In the lab, H2Zn2SiO5 (Imm2) shows a volume of 11.46 Å³/atom (70 K, diffraction).
Task: estimate the PBEsol result for hemimorphite (H₂Zn₂SiO₅).
Answer: mean atomic volume 11.5 Å^3/atom

Q: What does PBEsol give for SrHfO₃ (space group P4/mbm) (-1.5% uniaxial strain along [110])?
A: The mean atomic volume is 13.3 Å^3/atom.

Q: What does PBE give for KLi₆Sc (space group R3̄m)?
A: The mean atomic volume is 27.1 Å^3/atom.

When CuAlO2 (P63/mmc) at ambient pressure is measured, the volume is 9.99 Å³/atom (diffraction).
Q: What does PET-OMAD-S (machine-learned potential) give for 2H-CuAlO₂ (space group P6₃/mmc) (at 12 GPa)?
A: The mean atomic volume is 9.3 Å^3/atom.

Q: What does EAM (force field) give for Fe₂CoPd (space group P6̄m2)?
A: The mean atomic volume is 12.4 Å^3/atom.

Task: estimate the PBEsol result for Zr₂SnO₃ (space group P6̄m2).
Answer: mean atomic volume 13.9 Å^3/atom

Task: estimate the rVV10 result for WTi₃Te₈ (space group P6̄m2).
Answer: mean atomic volume 28.1 Å^3/atom

Experimentally, LaP (Fm-3m) has a volume of 27.34 Å³/atom (diffraction).
Task: estimate the PET-OMat-S (machine-learned potential) result for rock-salt LaP (space group Fm3̄m).
Answer: mean atomic volume 27.7 Å^3/atom